Simulation summary

- α-O<sub>4</sub>TeV in No. 14, (100) biaxial strain, ε = +1.5%: PBEsol maximum site-projected spin moment 0.991 Bohr magnetons, energy relative to the unstrained structure 2.945 meV per atom, average of the two in-plane principal stresses (tension taken as positive) 2.753 GPa
- CoMgO<sub>6</sub>Sn<sub>2</sub> in No. 146: HSE06 maximum site-projected spin moment 2.692 Bohr magnetons
- CoCrRhSe<sub>4</sub> in No. 8, parallel spin configuration: LDA maximum site-projected spin moment 2.405 Bohr magnetons
- La2NiO4 in I4/mmm, +4.5% uniaxial strain along [001]: LDA+U (remark: not the ground state) maximum site-projected spin moment 1.777 Bohr magnetons [observed: unstrained La2NiO4 (P42/ncm): ordered moment 1.7 μB (for Ni, roughly)]
- trirutile O<sub>6</sub>Ta<sub>2</sub>V, (001) biaxial strain, ε = +3%: PBEsol+SOC (remark: not the ground state) maximum site-projected spin moment 2.332 Bohr magnetons, maximum absolute local orbital moment 0.061 Bohr magnetons
- FeZn<sub>6</sub> in No. 225: EV93 (remark: doubtful) maximum site-projected spin moment 1.550 Bohr magnetons
- AlF<sub>6</sub>Mo in No. 225: LDA maximum site-projected spin moment 2.512 Bohr magnetons
- Ba<sub>2</sub>LaO<sub>6</sub>Ru in No. 148, -1.6% [1-100] uniaxial strain: PBEsol maximum site-projected spin moment 1.498 Bohr magnetons, energy relative to the unstrained structure 0.043 meV per atom, uniaxial stress σ (positive in tension) 0.035 GPa [observed: unstrained Ba2LaO6Ru (P-1): ordered moment 1.96 μB (powder, for Ru, neutron diffraction)]
- H<sub>6</sub>KMnNa in No. 216: LDA maximum site-projected spin moment 2.979 Bohr magnetons
- Mn<sub>3</sub>NbZn<sub>8</sub> in No. 156: LDA (remark: doubtful: the result may owe much to the strain of another method's geometry) maximum site-projected spin moment 3.682 Bohr magnetons
- C<sub>4</sub>CoHgN<sub>4</sub>Se<sub>4</sub> in No. 82, (001) biaxial strain, ε = -1.6%: LDA maximum site-projected spin moment 2.372 Bohr magnetons
- FeCoCl<sub>3</sub>I in P1: optB88-vdW maximum site-projected spin moment 3.418 Bohr magnetons
- HfSe<sub>6</sub>TiV in No. 8, -3% [010] uniaxial strain: HSE06+D3(BJ) maximum site-projected spin moment 1.723 Bohr magnetons
- Al<sub>2</sub>Ba<sub>2</sub>MnO<sub>6</sub> in No. 166: HSE06 maximum site-projected spin moment 4.549 Bohr magnetons
- GdNbO4 in I41/a, -1.2% biaxial strain in the (001) plane: HSE06 maximum site-projected spin moment 6.842 Bohr magnetons
- Br<sub>6</sub>FeNaRb<sub>2</sub> in No. 71, parallel spin configuration: B3LYP maximum site-projected spin moment 3.937 Bohr magnetons